DFT results

crystal  space group  system  functional  remark  result  expt.
Mo4SSe6Te  Pm  +4.5% strain along [010], no Poisson relaxation  DFT (LDA)  -  strain energy per atom 21.60 meV/atom; longitudinal stress in uniaxial tension (+) or compression (−) 7.301 GPa  -
Pb2TiRuO6  Pmm2  -  MACE-MPA-0 (machine-learned potential)  -  volume per atom 12.8 Å3/atom  -
Al4B3P7  Cm  +0.5% (001) biaxial strain  DFT-PBE  -  strain energy per atom 0.551 meV/atom; average in-plane normal stress (+ tensile, − compressive) 1.110 GPa  -
IrCu2Al3  Fmm2  -  DFT-PBE  doubtful: it includes the strain energy of another functional's geometry  formation enthalpy -0.23 eV atom⁻¹  -
Sn3GeSi2N8  Pm  -  PET-MAD-S 1.6 (machine-learned potential)  -  volume per atom 13.5 Å3/atom  -
CuSbC2O6  R-3  -  DFT-PBEsol  -  volume per atom 11.1 Å3/atom  -
wurtzite indium antimonide  -  -  PET-OMat-S (machine-learned potential)  -  c44 16.31 GPa; ν (Hill average) 0.293; calculated Vickers hardness (empirical relation) 2.907 GPa; longitudinal sound velocity vl (polycrystalline) 3.494 km s⁻¹; aggregate shear-wave velocity VS 1.892 km s⁻¹; θD^el 189.4 K  InSb (F-43m): Poisson's ratio 0.298 (isotropic average of measured elastic constants), Knoop hardness 220 kgf/mm² (25 g load, orientation-dependent), longitudinal speed of sound 3.8 km/s, transverse speed of sound 1.91 km/s (293 K), Debye temperature 207 K
Ti3Ni3Al2  Pm  under uniaxial strain of -1% in the [001] direction  MEAM (force field)  -  strain energy per atom 0.836 meV/atom; longitudinal stress in uniaxial tension (+) or compression (−) -1.976 GPa  -
YAlO3  R32  -1% uniaxial strain along [0001]  DFT-PBEsol  -  volume per atom 11.3 Å3/atom  unstrained YAlO3 (P63/mmc): volume 12.34 Å³/atom (diffraction)
NiCuAl2  P4/mmm  -  PW91  -  volume per atom 12.7 Å3/atom  -
CO2  P6222  at 12 GPa  GW (G0W0@PBE)  -  calculated minimum direct energy gap 9.595 eV  -
CdSnSTe  R3m  -  hybrid DFT (HSE06)  -  calculated minimum direct energy gap 2.082 eV  -
cubic BTO  Pm-3m  P = 4 GPa, initial space group I4/mcm  DFT (r2SCAN)  -  volume per atom 12.5 Å3/atom  BaTiO3 (Pm-3m) at ambient pressure: volume 12.86 Å³/atom (diffraction)
VCoSi  Pnma  -3% biaxial strain in the (001) plane  DFT-PBEsol  doubtful: the average over energy may be far from the value at the Fermi level itself, and can even change the other way  DOS within ~0.4 eV of EF 0.727 states/eV per atom  -
D022 NbAl3  I4/mmm  -  WC  -  DOS within ~0.2 eV of EF 0.137 states/eV per atom  -
Sn2GeSi  P-4m2  -  PBE+D3  doubtful  G_Hill 29.05 GPa; VRH-averaged elastic modulus E 73.44 GPa; c11 95.63 GPa; c12 20.89 GPa; c13 38.61 GPa; c33 79.82 GPa  -